Computed values

PdIn2GeS4 (space group P1) by DFT (r2SCAN) → compression modulus 58 GPa
InGaS2 (space group P2/m) by r2SCAN+rVV10 → compression modulus 30 GPa
Ga6ON5 (space group R3m) by DFT (r2SCAN) → compression modulus 184 GPa
Ho3NbO7 (space group P21/c) by DFT-PBEsol → compression modulus 128 GPa
chalcopyrite-type CuPN2 by r2SCAN+rVV10 → compression modulus 227 GPa
monazite-type CaSO4 by r2SCAN+rVV10 → compression modulus 73 GPa [experiment: CaSO4 (anhydrite, Cmcm): bulk modulus = 54.9 GPa (298 K, adiabatic, Voigt-Reuss-Hill average)]
Cs2Cd3Te4 (space group Ibam) by DFT (r2SCAN) → compression modulus 17 GPa
Tm3As2S3 (space group I4/mmm) by DFT (r2SCAN) → compression modulus 87 GPa
ScCm7Mo6O30 (space group P1) by r2SCAN+U → compression modulus 96 GPa
ScSb3Te6 (space group R-3m) by r2SCAN+D4 → compression modulus 27 GPa
Zr5MoN (space group Fd-3m) by DFT-PBEsol → compression modulus 141 GPa
calcium-intercalated graphite (CaC6) by DFT (r2SCAN) → compression modulus 170 GPa [experiment: bulk modulus = 119 GPa (rhombohedral, 300 K, synchrotron x-ray diffraction in diamond-anvil cell)]
Y6C2O2N (space group P-3m1) by DFT (r2SCAN) → compression modulus 107 GPa
CoRhAl6 (space group P-6m2) by DFT (r2SCAN) → compression modulus 144 GPa
ScMnPt2 (space group P4/mmm) by DFT (r2SCAN) → compression modulus 164 GPa
Ca2Al2O5 (space group Ima2) by DFT (r2SCAN) → compression modulus 155 GPa
CaThTa2O8 (space group C2) by DFT-PBEsol → compression modulus 142 GPa
W3SbO12(NO2) (space group R-3m) by r2SCAN+U → compression modulus 134 GPa
Ta3Co2Ni4Zn3 (space group P-3m1) by DFT (r2SCAN) → compression modulus 202 GPa
KSrBi (space group Pnma) by r2SCAN+rVV10 → compression modulus 20 GPa
RuO(OH) (space group P21/c) by DFT (r2SCAN) → compression modulus 202 GPa
BaLaTaVO6 (space group Pc) by r2SCAN+U → compression modulus 148 GPa
Be2GeO4 (space group Pnma) by DFT (r2SCAN) → compression modulus 122 GPa
AgGaSi2P4 (space group I-42m) by r2SCAN+rVV10 → compression modulus 97 GPa
MgPd3O7 (space group P-1) by DFT (r2SCAN) → compression modulus 178 GPa
ordered Ga0.2Al0.8 (space group I4/m) by DFT (r2SCAN) → compression modulus 85 GPa
Rb4Re2O9 (space group P1) by DFT (r2SCAN) → compression modulus 23 GPa
TiGeSi (space group Fdd2) by DFT (r2SCAN) → compression modulus 135 GPa
PtScTe (space group P4/nmm) by r2SCAN+rVV10 → compression modulus 82 GPa
In2P3N7 (space group P-421m) by DFT (r2SCAN) → compression modulus 196 GPa
ZnGeAsP (space group Cc) by DFT (r2SCAN) → compression modulus 77 GPa
RhAsSe (space group Pmn21) by r2SCAN+rVV10 → compression modulus 144 GPa